formula; symmetry; case; functional; remark; result; experiment
In5Al4P9; I-4m2; bands: hse06, direction: slowest, kelvin: 300, field: 100, length: 50; ensemble Monte Carlo (on r2SCAN's valleys corrected by HSE06); with couplings borrowed from higher states; electron mobility along the field by Monte Carlo, in the slowest direction 270 cm²/(V s); -
Rb2BrCl5; P21/m; -; r2SCAN+rVV10; -; energy of formation -1.30 eV per atom; -
KBa5Ru2H13O; P4/m; -; r²SCAN; -; "density 4.88 g/cm³; cohesive energy 3.36 eV/atom"; -
indium monoselenide (InSe); R3m; -; r²SCAN; -; calculated Kane energy of the transition across the least direct gap 3.36 eV; -
MgSi2P2Cl2; R-3m; -; r2SCAN+rVV10; -; "free path beyond which half of the heat is carried at 300 K by the Boltzmann equation in r2SCAN 91.7 nm; mean lattice thermal conductivity with one isotope of each element at 300 K by the Boltzmann equation in r2SCAN 28.90 W/(m K); share of the heat-carrying phonons' scattering that is by four-phonon collisions at 300 K by the Boltzmann equation in r2SCAN 11.0 %"; -
CaThV2O8; I-4; -; PBEsol; -; volume 12.4 Å³ per atom; -
BaMg2Ag4; I4/mmm; -; r²SCAN; -; net moment 0.00 μB per atom; -
Cs2Li2HfO4; C2/m; temperature: 300; Boltzmann equation in the hybrid HSE06; -; "mean lattice thermal conductivity at 300 K by the Boltzmann equation in HSE06 0.76 W/(m K); lattice thermal conductivity in its worst direction at 300 K by the Boltzmann equation in HSE06 0.69 W/(m K); ratio of the best direction's lattice thermal conductivity to the worst's at 300 K by the Boltzmann equation in HSE06 1.24; mean width of the phonons, as a share of their frequency, at 300 K by the Boltzmann equation in HSE06 6.50 %; share of the lattice thermal conductivity that is tunnelling between modes at 300 K by the Boltzmann equation in HSE06 38.00 %"; -
RbTlAl2O4; Pmn21; -; r²SCAN; -; net moment 0.00 μB per atom; -
2H-barium cobaltite; P63/mmc; -; r2SCAN+U; the magnetic order is undecided; net moment 0.20 μB per atom; -
Nb2Cr2C3; C2/m; -; r²SCAN; -; "density 6.95 g/cm³; energy above competing phases -6 meV/atom; cohesive energy 6.47 eV/atom; states at Fermi level 0.30 per eV per atom"; -
ZnPt4S5; I-4m2; (001) surface; r²SCAN; may be polar; surface energy 2.03 J/m²; -
K2PtH4; P4/mmm; carriers: electrons; full matrix elements in PBEsol, on HSE06's bands; -; electron mobility from full matrix elements 56 cm²/(V s); -
CaPb3Te4; Pm-3m; -; r2SCAN+rVV10; -; "shear modulus 26 GPa; Young's modulus 64 GPa"; -
TeSeO4; Pbam; (201)-oriented surface; r2SCAN+rVV10; -; surface energy 0.54 J/m²; -
NaPd3Pb5; P6/mmm; -; r²SCAN; -; "highest vibration at Γ, without the longitudinal shift 199 cm⁻¹; lowest optical vibration 13 cm⁻¹; frequency of Na in step with its own copies 78 cm⁻¹"; -
TaMoO4; Cmmm; -; r2SCAN+U; -; bulk modulus 228 GPa; -
HfVO3; Cmcm; -; r2SCAN+U; -; bulk modulus 187 GPa; -
Cu5Zn3FeS9; P31m; wavelength: 555, thickness: 200; r²SCAN; -; "yellowness b* 26; chroma C* 27; share of sunlight that a flat surface absorbs 61 %; transmittance of daylight through a film 200 nm thick 0.00 %; width of the hyperbolic range of photon energy 0.00 eV; contrast of the reflectance between polarisations at 555 nm 7 points"; -
YSn2; Cmcm; -; vdW-DF-cx; -; volume 25.4 Å³ per atom; -
beryllium diboride (BeB2); F-43m; -; HSE06; -; calculated band gap 1.52 eV; -
Ba4Pd3Cu3; R3m; -; r2SCAN+rVV10; -; energy of formation -0.31 eV per atom; -
T′-La2PdO4; -; -; r²SCAN; -; "width of the clear window above the lowest plasmon 0.29 eV; width of the hyperbolic range of photon energy 0.58 eV; chroma C* 6; lightness L* 44; redness a* -1; yellowness b* -6"; -
Y4TaN5; I4; -; r²SCAN; -; energy of formation -1.78 eV per atom; -
AsTeSe2; P1; -; HSE06; -; calculated band gap 0.81 eV; -
O1-nickel dioxide; P-3m1; -; derived from AMSET without the carriers' screening of phonons (r2SCAN's bands fitted to HSE06's, with spin-orbit coupling), and from the phonons' Boltzmann equation (r2SCAN+U+rVV10); -; peak figure of merit with electrons at 600 K for the lattice scaled from 300 K 0.020; -
IrBO3; P63/m; -; r²SCAN; -; lattice thermal conductivity in its best direction at 300 K by the Boltzmann equation in r2SCAN 71.46 W/(m K); -
NbGe; Pnma; -; PBEsol; -; energy of formation -0.32 eV per atom; -
NiV2O6; P21/c; -; r2SCAN+U; -; volume 10.2 Å³ per atom; NiV2O6 (P-1): volume = 10.88 Å³/atom (diffraction)
Re2SiO6; P-31m; temperature: 300, mass of: Si, mass: 72.6; Boltzmann equation in r2SCAN, with Si's mass set to 72.6; -; "mean lattice thermal conductivity at 300 K by the Boltzmann equation in r2SCAN, with one element's mass changed 49.35 W/(m K); lattice thermal conductivity in its best direction at 300 K by the Boltzmann equation in r2SCAN, with one element's mass changed 51.88 W/(m K); lattice thermal conductivity in its worst direction at 300 K by the Boltzmann equation in r2SCAN, with one element's mass changed 44.27 W/(m K); ratio of the best direction's lattice thermal conductivity to the worst's at 300 K by the Boltzmann equation in r2SCAN, with one element's mass changed 1.17; mean lattice thermal conductivity with one isotope of each element at 300 K by the Boltzmann equation in r2SCAN, with one element's mass changed 50.04 W/(m K); mean width of the phonons, as a share of their frequency, at 300 K by the Boltzmann equation in r2SCAN, with one element's mass changed 0.40 %"; -
Zn2Ga2Te3; I41/amd; (001) surface; r2SCAN+rVV10; -; surface energy 0.56 J/m²; -
Mg3Rh4Al; I41/amd; -; r²SCAN; -; "density 7.44 g/cm³; energy above competing phases -1 meV/atom; cohesive energy 4.49 eV/atom; states at Fermi level 0.38 per eV per atom"; -